Computed values

orthorhombic Ac1 Fe1 O3 [Pnma] by PBE+U → formation energy per atom -2.75 eV per atom
tetragonal Mo1 Ta1 Ti1 [I4mm] by r2SCAN → calculated energy band gap 0.00 eV
tetragonal Ag2 F4 K1 [I4/mmm] by r2SCAN+rVV10 → D_calc 4.81 g cm⁻³, cohesive energy per atom 3.28 eV per atom, DOS at EF 0.18 per eV per atom
tetragonal Cu1 Sc2 Si2 [P4/mbm] by r2SCAN → volume per atom 16.6 Å^3/atom
Ruddlesden-Popper Sr3Cr2O7 [I4/mmm] by r2SCAN+U+rVV10 → volume per atom 12.1 Å^3/atom
tetragonal Bi1 Li1 Mn1 [P4/nmm] by r2SCAN with spin-orbit coupling, self-consistent → K (self-consistent r2SCAN+SOC) 6.33 MJ/m³, MCA energy per magnetic atom calculated self-consistently with r²SCAN 2.644 meV
monoclinic gallium phosphate [C2] by HSE06 → calculated smallest valence-to-conduction band separation at the same k-point 6.70 eV [experiment: GaPO4 (P3121): band gap = 7.1 eV]
tetragonal Br2 Ca3 Fe2 O4 [I4/mmm] by r2SCAN linear response, mean field → T_N^MFA (linear response) 1414 K
Li3SbTe3 [P31m] by r2SCAN with spin-orbit coupling → valence-band-edge spin splitting calculated with r²SCAN 38 meV, valence-band-edge Rashba constant calculated with r²SCAN 0.74 eV Å, conduction-band-edge spin splitting calculated with r²SCAN 1 meV, r2SCAN Rashba coefficient αR at the CBM 0.06 eV Å, r2SCAN VBM valley splitting 0.000 meV
orthorhombic Cs1 F1 Hg1 O1 [Cmc21] by HSE06 → calculated smallest valence-to-conduction band separation at the same k-point 3.86 eV, D_calc 5.22 g cm⁻³, signed distance to the hull of all other phases (positive above) 45 meV per atom
orthorhombic Bi2 Cd1 S4 [Pnma] by r2SCAN+rVV10 → net spin moment 0.00 Bohr magnetons per atom
cubic barium hexafluorosilicate [F-43m] by PBE0 → formation energy per atom -3.69 eV per atom [experiment: BaSiF6 (R-3m): formation enthalpy = -677.42 kcal/mol]
tetragonal Co2 Nb1 Si1 [I4/mmm], no spin by r2SCAN → calculated energy band gap 0.00 eV
tetragonal Cd1 I4 Li2 [I-42m] by HSEsol → volume per atom 36.2 Å^3/atom
tetragonal Pd2 Si2 Y1 [I4/mmm] by r2SCAN → B0 142 GPa
orthorhombic Cl3 La1 Te2 Th1 [Cmcm] by r2SCAN+rVV10 → formation energy per atom -2.05 eV per atom
triclinic Cu1 S2 Sc1 [P1] by r2SCAN → volume per atom 18.3 Å^3/atom [experiment: Cu1 S2 Sc1 (P3m1): volume = 18.40 Å³/atom (diffraction)]
PaNSe [P4/nmm] by r2SCAN+rVV10 → B0 137 GPa
Cs2CrCl6 [I4/mmm] by r2SCAN+U (remark: the magnetic order is undecided) → largest site-resolved magnetic moment 2.04 μ_B, μ0M 0.00 T, lowest energy among non-FM spin configurations, referenced to FM 0.0 meV per magnetic atom
orthorhombic Ga2 Ni1 U1 [Cmcm] by r2SCAN → calculated energy band gap 0.00 eV
orthorhombic Ag2 Ca2 Pb1 [Immm] by r2SCAN → D_calc 6.50 g cm⁻³, signed distance to the hull of all other phases (positive above) 33 meV per atom, cohesive energy per atom 2.96 eV per atom, DOS at EF 0.26 per eV per atom
tetragonal Cs5 Gd1 Se4 [P-4m2] by PBE → formation energy per atom -1.29 eV per atom
monoclinic La1 Pa1 Se4 [P2/m] by HSE06 → calculated energy band gap 2.12 eV
trigonal tungsten trioxide [P31c] by r2SCAN+D4 → volume per atom 12.2 Å^3/atom [experiment: WO3 (P21/c): volume = 13.22 Å³/atom (diffraction)]
tetragonal As2 Eu1 Rh4 Sb1 [P4/mmm] by r2SCAN → largest site-resolved magnetic moment 6.81 μ_B, μ0M 0.00 T, magnitude of the spin polarisation of the Fermi-level density of states 0.0 %, lowest energy among non-FM spin configurations, referenced to FM -1 meV per magnetic atom
orthorhombic Ni3 Rb2 S4 [Fmmm] by PBE → formation energy per atom -0.74 eV per atom
tetragonal ordered AlAs0.5P0.5 [I-42d] by r2SCANh → volume per atom 21.6 Å^3/atom
orthorhombic Ag1 Pb2 Sb1 Se4 [Cmmm] by HSE06 → calculated energy band gap 0.00 eV
triclinic lanthanum cobaltite [P-1], pH: 14 by a Pourbaix diagram (r2SCAN+U, with tabulated energies of ions and oxides) → energy above the Pourbaix hull at pH = 14 and E = 1.23 V 0.10 eV per atom, atomic fraction lost to dissolution or gas evolution at pH 14 and 1.23 V (excluding O and H) 0.0 %, Pilling–Bedworth ratio for the O-containing solids formed at pH 14 and 1.23 V 1.8
orthorhombic As1 Cs2 H6 Ru1 [Imm2] by r2SCAN → formation energy per atom -0.22 eV per atom
BaRh2Ga2 [I4/mmm] by r2SCAN → D_calc 7.71 g cm⁻³, cohesive energy per atom 4.43 eV per atom, DOS at EF 0.303 per eV per atom
hexagonal Ag2 I1 Sr2 [P-6m2] by r2SCAN → D_calc 5.07 g cm⁻³, signed distance to the hull of all other phases (positive above) 16 meV per atom, cohesive energy per atom 2.89 eV per atom, DOS at EF 0.45 per eV per atom